At the r2SCAN+rVV10 level, tetragonal magnesium gallium selenide (I4̄2m) shows a volume per atom of 25 Å³ per atom.
At the r2SCAN+rVV10 level, monoclinic Cl₂F₅Pb₂Tl (C2/m) shows a volume per atom of 20 Å³ per atom.
At the r2SCAN level, NaMg2Hf2C (P-3m1) shows a volume per atom of 21 Å³ per atom.
According to r2SCAN+rVV10, orthorhombic Ba₃OPd (Pnma) has a volume per atom of 29 Å³ per atom.
According to r2SCAN+rVV10, YPS4 (P-1) has a volume per atom of 24 Å³ per atom. In experiments on YPS4 (I41/acd), the volume is 22.47 Å³/atom (diffraction).
At the r2SCAN+rVV10 level, orthorhombic O₄TeTh (Pca2₁) shows a volume per atom of 14 Å³ per atom.
According to PBE, tetragonal MgPbY (I4/mmm) has a volume per atom of 27 Å³ per atom.
According to r2SCAN, orthorhombic LaRh (Cmcm) has a volume per atom of 24 Å³ per atom.
According to r2SCAN+rVV10, triclinic Ag₄BaS₃ (P1) has a volume per atom of 23 Å³ per atom.
At the r2SCAN level, tetragonal Ca₂H₅KPd (I4/mcm) shows a volume per atom of 14 Å³ per atom.
According to r2SCAN, scheelite-type PbWO4 (I41/a) has a volume per atom of 15 Å³ per atom. As measured, it has a volume of 15.28 Å³/atom (diffraction).
According to r2SCAN, trigonal Ca₂N₂Sr (P3̄m1) has a volume per atom of 18 Å³ per atom.
According to r2SCAN, trigonal AgHg (P3̄m1) has a volume per atom of 21 Å³ per atom.
At the r2SCAN level, tetragonal Bi₂PdTl (P4/nmm) shows a volume per atom of 30 Å³ per atom.
At the r2SCAN level, tetragonal AgTe₂Y (P4̄2₁m) shows a volume per atom of 30 Å³ per atom.
At the r2SCAN level, tetragonal sodium yttrium fluoride (P4/nbm) shows a volume per atom of 13 Å³ per atom.